{"compound": "MnCo3", "space_group": "Pm-3m", "method": "PET-OMat-S (machine-learned potential)", "formation energy per atom [eV/atom]": 0.0}
{"compound": "Pb2SeSO6", "space_group": "Pm", "method": "SevenNet-l3i5 (machine-learned potential)", "formation energy per atom [eV/atom]": -1.2}
{"compound": "PtGe", "space_group": "P2_13", "method": "SevenNet-l3i5 (machine-learned potential)", "formation energy per atom [eV/atom]": -0.3, "lab value": "PtGe (Pnma): formation enthalpy -90.79 kJ/mol (direct synthesis calorimetry)"}
{"compound": "CoCu3", "space_group": "Pmm2", "method": "RPBE", "remark": "doubtful: it includes the strain energy of another functional's geometry", "formation energy per atom [eV/atom]": 0.2}
{"compound": "Zr3RuN4", "space_group": "P-6m2", "method": "PET-OMAD-S (machine-learned potential)", "formation energy per atom [eV/atom]": -1.1}
{"compound": "CdMgZn2Se2Te2", "space_group": "Cmm2", "method": "SevenNet-0+D3(BJ) (machine-learned potential)", "formation energy per atom [eV/atom]": -0.6}
{"compound": "Fe5Pt3Ni2", "space_group": "P4/mmm", "method": "PBE", "remark": "doubtful: it includes the strain energy of another functional's geometry", "formation energy per atom [eV/atom]": -0.1}
{"compound": "TaNbW2", "space_group": "C2/c", "method": "optB88-vdW", "formation energy per atom [eV/atom]": -0.1}
{"compound": "CaFe2Te4", "space_group": "Imma", "method": "MACE-MPA-0 (machine-learned potential)", "remark": "doubtful: it relaxed to a cell whose proportions differ from the given one's by over 8%", "formation energy per atom [eV/atom]": -0.3}
{"compound": "tetragonal SrHfO3", "space_group": "I4/mcm", "method": "PBEsol", "formation energy per atom [eV/atom]": -3.5, "lab value": "SrHfO3 (Pnma): formation enthalpy -426.26 kcal/mol, or -3.6969 eV/atom (298 K)"}
{"compound": "Zn6S5Se", "space_group": "P3m1", "method": "PBE+D3(BJ)", "formation energy per atom [eV/atom]": -0.8}
{"compound": "SnWO5", "space_group": "I4mm", "method": "vdW-DF-cx", "formation energy per atom [eV/atom]": -1.7}
{"compound": "ZrC", "space_group": "R-3m", "method": "LDA", "formation energy per atom [eV/atom]": 0.2, "lab value": "ZrC (Fm-3m): formation enthalpy -45 kcal/mol, or -0.976 eV/atom (298 K)"}
{"compound": "Si4C3Ge", "space_group": "Amm2", "method": "PBEsol", "formation energy per atom [eV/atom]": 0.2}
{"compound": "NbNiGe2Si2", "space_group": "C2", "method": "PBE", "formation energy per atom [eV/atom]": 0.0}
{"compound": "MgNi4S8", "space_group": "R-3m", "method": "PBE", "formation energy per atom [eV/atom]": -0.4}